formula & space group & functional & cell volume per atom [Å^3/atom] & experiment \\
\hline
MgIn & Amm2 & PET-MAD-S 1.6 (machine-learned potential) & 22.8 & MgIn (P4/mmm): volume = 23.03 Å³/atom (diffraction) \\
CsRb$_3$Pd$_2$Bi$_2$As$_2$ & Amm2 & DFT-LDA & 32.0 & - \\
AlIn$_5$PNAs$_3$Sb & P1 & r²SCAN & 25.4 & - \\
GaAl$_2$As$_3$ & P3m1 & PET-MAD-S 1.6 (machine-learned potential) & 22.9 & - \\